First-principles data

Task: estimate the r2SCAN+rVV10 result for Sn$_{2}$Te$_{3}$ (102) (Pnma, No. 62).
Answer: work function 4.95 eV

Task: estimate the r2SCAN+rVV10 result for IrPSe$_{4}$ (P2/m, No. 10).
Answer: heat of formation -0.29 eV/atom

Task: estimate the r2SCAN, from the optical spectrum result for Ti$_{3}$SnO (Cmcm, No. 63).
Answer: intraband plasma frequency 3.25 eV

Task: estimate the r²SCAN result for Li2Ga7 (R3m).
Answer: net spin moment 0.00 μ_B/atom

Q: What does r²SCAN give for FeOsSi$_{2}$ (P2$_{1}$, No. 4)?
A: The degree of cancellation of the positive thermal expansivity contribution by negative-γ phonon modes at room temperature (r2SCAN meta-GGA) is 0.00 % and the mean linear thermal expansion coefficient at room temperature within the full quasi-harmonic approximation (r2SCAN) is 8.6 ppm/°C.

Q: What does r²SCAN give for Zr3Cu2Tl2 (Cmmm)?
A: The heat of formation is -0.16 eV/atom.

Task: estimate the r2SCAN+rVV10 result for the (111) surface of MgCrO4 (Cmcm) (no spin).
Answer: surface energy σ 0.83 J/m²

Q: What does r2SCAN+U give for Mg$_{2}$Ni$_{3}$O$_{8}$ (01$\bar{1}$2) (R$\bar{3}$m, No. 166) (treated as non-magnetic)?
A: The surface energy σ is 1.38 J/m².

Q: What does r²SCAN give for the (011) surface of La2Rh (Pnma)?
A: The work function is 2.54 eV.

Q: What does HSE give for AgCd$_{2}$InS$_{4}$ (Cm, No. 8)?
A: The theoretical minimum direct energy gap is 1.26 eV, the theoretical band gap in the presence of spin-orbit coupling is 1.25 eV, the D$_{calc}$ is 4.74 g/cm³ and the energy above the convex hull of competing phases is 24 meV per atom.

Q: What does HSE give for MgZn$_{3}$S$_{4}$ (P$\bar{4}$3m, No. 215)?
A: The theoretical E$_{g}$ is 3.57 eV.
In the lab, Zn0.75Mg0.25S (alloy, P63mc) shows a band gap of 3.95 eV (film, 300 K, optical transmission).

Task: estimate the r²SCAN result for Sc$_{3}$SiTe$_{2}$ (C2/m, No. 12).
Answer: theoretical E$_{g}$ 0.00 eV

Task: estimate the r2SCAN+rVV10 result for AlSiCN (P3m1).
Answer: maximum directional lattice thermal conductivity at room temperature from the Boltzmann transport equation with r2SCAN 345.18 W/m·K and isotope effect P = κ$_{pure}$/κ$_{nat}$ − 1 on the lattice thermal conductivity at room temperature in vdW-corrected r2SCAN 2.67 %

Task: estimate the Boltzmann equation in r2SCAN+rVV10 result for Cu$_{2}$ZnSnTe$_{3}$Se (Cm, No. 8) (remark: without scattering by electrons).
Answer: ratio of maximum to minimum directional lattice thermal conductivity at room temperature from the Boltzmann transport equation with the r2SCAN functional 1.15, lattice contribution to the thermal conductivity along the least conducting axis at room temperature, calculated by solving the BTE with the r²SCAN functional 7.25 W/m·K and r2SCAN BTE lattice thermal conductivity at room temperature, averaged over x, y and z 7.91 W/m·K

Q: What does r²SCAN give for BaSb$_{3}$ (C2/m, No. 12)?
A: The quadrupole coupling eQV_zz of ¹²¹Sb is 19.49 mm/s.

Task: estimate the r²SCAN result for perovskite GdInO$_{3}$ (remark: the magnetic order is undecided).
Answer: net spin moment 0.00 μ_B/atom